Calculations on NaLiSb2Se4 (No. 25) (uniaxially strained by +2% along [001], zero transverse strain) with r2SCAN yield an average nearest-neighbor distance of 2.760 Å, a distance from lithium to the closest atom in its first coordination shell of 2.654 Å and a maximum first-shell Li–neighbour separation r_max of 2.863 Å. Calculations on NaVSeS (P-6m2) with LDA yield a cell volume per atom of 17 A^3/atom. Calculations on Al4Te2SeS (No. 6) (-0.5% (100) biaxial strain) with PET-OMat-S (machine-learned potential) yield an elastic strain energy of 0.239 meV/atom and an avg. in-plane stress (+ = tension) of -0.247 GPa. Calculations on tungsten molybdenum sulfide (W3MoS8) (No. 6) with PBE+D3(BJ) yield a cell volume per atom of 18 A^3/atom. With PET-OMat-S (machine-learned potential), we obtain for the Al-V-Mo compound Al2V3Mo3 (No. 25) a Hill shear modulus of 64.01 GPa and a polycrystalline Young's modulus (Hill) of 171.7 GPa. With PBEsol, we obtain for a sheet of HfZrS2Se2 (+1.5% biaxial strain in its plane) an ionization potential (IP) of 6.0 eV. Calculations on lanthanum manganese silicide (LaMnSi2) (No. 123) with PBE (remark: doubtful: it includes the strain energy of another functional's geometry) yield a ΔEf of -0.2 eV/atom. Calculations on a sheet of BaSb2Te4 with PBEsol yield an average nearest-neighbor distance of 3.111 Å, a distance between the outermost atomic planes of 11.62 Å, a lattice parameter a of 4.384 Å and an avg. NN distance at the Ba site (6 neighbors) of 3.394 Å. Calculations on scandium iridium silicide (ScIrSi3) (No. 107) with PBEsol (remark: doubtful: it includes the strain energy of another functional's geometry) yield a ΔEf of -0.7 eV/atom. With HSEsol, we obtain for a 2D sheet of platinum sulfide (PtS2) a calculated direct gap Eg,dir of 2.699 eV. Calculations on 14H-SiC (+1% (0001) biaxial strain) with PBE yield a lattice parameter a of 3.131 Å, a lattice parameter c of 35.41 Å, a mass density of 3.100 g/cm³, an average nearest-neighbor distance of 1.904 Å, a distance from carbon to the closest atom in its first coordination shell of 1.902 Å and a maximum first-shell C–neighbour separation r_max of 1.914 Å. Experimentally, unstrained SiC (P3m1) has a = 3.08, c = 35.277 Å (diffraction). Experimentally, unstrained SiC (moissanite (hexagonal), P63mc) has a density of 3.2 g/cm³. With LDA, we obtain for lithium aluminum telluride (LiAlTe2) (No. 166) (remark: without LO-TO splitting) a highest Γ-point phonon frequency of 349 cm-1.